Simulation summary

compound, symmetry, system, functional, volume [Å³ per atom], measured
MnFeO3, C2/m, -, r2SCAN+U, 11, -
Ti3SbH3, Pm-3n, -, r2SCAN, 11, -
BeCN2, Pbcm, -, r2SCAN, 9, -
ScNiAl, Pnma, -, r2SCAN, 16, -
diopside (calcium magnesium disilicate), C2/c, without spin polarization, PBE, 11, "CaMgSi2O6 (C2/c): volume 10.93 Å³/atom (10 K, diffraction)"
La3SbO3F3, R-3m, -, r2SCAN+D4, 18, -
Ca2FeSbO6, P2_1/m, -, r2SCAN+U, 12, -
Li2FeO4, Fddd, -, r2SCAN+U, 11, -
CaSc3NiSi5, Pmmn, -, r2SCAN, 18, -
full-Heusler Ru2MnSi, -, -, PBE, 13, -
RbMnBr2Cl2, R-3, -, PBE, 34, -
BaAg(CN)3, P2_1/m, -, r2SCAN, 21, -
Ag2BaGaTe4, I-42m, -, r2SCAN, 32, -
CeTi2Si2C, P4/mmm, -, PBE, 16, -
ramsdellite titania, Pnma, -, PBE, 12, volume 11.43 Å³/atom (diffraction)
Sr2Sc2S5, Cmcm, -, r2SCAN+rVV10, 23, -
Fe2NiIrPt, Cm, -, r2SCAN, 13, -
LiFe2O3, C2/m, -, r2SCAN+U, 9, -
TeI6, P2_1/m, -, r2SCAN+rVV10, 47, -
Eu6N3Br2F, P-3m1, -, r2SCAN, 21, -
LiScAsH, P-6m2, -, PBE, 13, -
PdICl, P21/c, -, r2SCAN+rVV10, 27, -
Eu2CdN2, I4/mmm, -, r2SCAN, 18, -
LiPtSb, F-43m, -, r2SCAN, 19, -
Ag3BaS2F, P-6m2, -, r2SCAN, 22, -
NaCaMnO4, Imma, -, r2SCAN+U, 13, -
cupric sulfide (CuS), P6_3/mmc, -, PBE, 15, "CuS (Cmcm): volume 16.71 Å³/atom (8 K, diffraction)"
Cu4CrF15, C2/c, -, r2SCAN+U, 11, -
Cu8(AsPO7)(P2O7)3, P1, -, r2SCAN, 11, -
LuZrHgGa2, Pmc2_1, -, r2SCAN, 20, -
Nb3Fe8Al9, P4/mmm, -, r2SCAN, 14, -
CrVI2Br2, C2/c, -, r2SCAN+U+rVV10, 30, -